DFT results

[PBEsol] CuCeOSe in P4/nmm: density = 7.487 g/cm³, mean distance to the nearest neighbour = 2.398 Å, lattice constant a = 3.918 Å, lattice constant c = 8.630 Å, mean distance from the Se site to its 4 nearest neighbours = 2.478 Å [lab value: a = 4.019, c = 8.711 Å]
[PBEsol+D4] TlKO₂ in R-3m (remark: doubtful): mean electronic relative permittivity = 4.989, long-wavelength refractive index (mean over directions) = 2.234